Calculated properties

At the PBE0 level, tausonite (O3SrTi) (at 4 GPa) shows a calculated Eg of 4.12 eV. When O3SrTi (cubic perovskite, Pm-3m) at ambient pressure is measured, the band gap is 3.2 eV.
At the DFT-PBEsol level, hexagonal CaCo2Zn9 in P6/mmm (-3.6% (0001) biaxial strain) shows a calculated Eg of 0.00 eV.
At the GW (G0W0 from LDA) level, trigonal HfS2Se2Sn in P3m1 shows a calculated Eg of 1.09 eV.
According to HSEsol, orthorhombic As2Ru in Pnnm (fixed FeAs2 cell) has a calculated Eg of 0.86 eV. When unstrained As2Ru (Pnnm) is measured, the band gap is 0.8 eV.
At the MS2 level, rock-salt CHf (-0.5% (110) biaxial strain) shows a calculated Eg of 0.00 eV.
According to DFT-PBE, M'-O4TaY (+1.6% (001) biaxial strain) has a calculated Eg of 4.09 eV. When O4TaY (P2/c) is measured, the optical gap is 5.1 eV (at an unstated temperature, from absorption and luminescence, on a powder).
According to DFT (LDA), O2-CoLiO2 ((0001)-plane biaxial strain: -2.25%, cell clamped out of plane) has a calculated Eg of 0.89 eV.
According to DFT-r2SCAN, tetragonal GeMoSi in I4mm (+1.5% (001) biaxial strain) has a calculated Eg of 0.00 eV.